CaCu2GeS4 (space group I-42m), (1 0 0) face, 11.6-Å-thick slab
functional: HSE06
electron affinity χ: 3.43 eV

V5W4Ru (space group P4/mmm)
functional: PBEsol
remark: without LO-TO splitting
highest optical phonon frequency at Γ: 328 cm-1

CuSbSe (space group Pnma), neutral Cu monovacancy (V_{Cu}), 24-atom cell, μi = μi(pure element)
functional: PBEsol
remark: doubtful
formation energy: 0.07 eV

wolframite-type ScNbO4 (space group P2/c), Sn substituting for Nb, 1 in 8
functional: optB88-vdW
total spin moment ms of the cell: 0.999 Bohr magnetons
largest local magnetic moment (spin contribution): 0.182 Bohr magnetons

1T-tin diselenide
functional: HSE06+D3(BJ)
calculated width of the largest electronic gap close to EF: 1.322 eV
calculated ε(lowest unoccupied) − ε(highest occupied): 1.322 eV
experiment: band gap 1.0 eV (1T layered hexagonal (trigonal), optical absorption)

InAl5As6 (space group C2), neutral As monovacancy (V_{As}) (next to 3 Al and 1 In), 48-atom cell, μi = μi(pure element)
functional: LDA
remark: doubtful: it includes the strain energy of another functional's geometry
formation energy: 3.62 eV

Pd2AsTe (space group P21/c), (010) surface, 9.7 Å film
functional: PBEsol
WF: 4.88 eV

Ti2Ge (space group P31m), Zn-on-Ge substitution (Zn_{Ge}) (site 1 of 2), 1/9 substitution
functional: HSE06
near-Fermi-level density of states (DOS, window half-width ≈ 0.4 eV): 0.501 states/eV per atom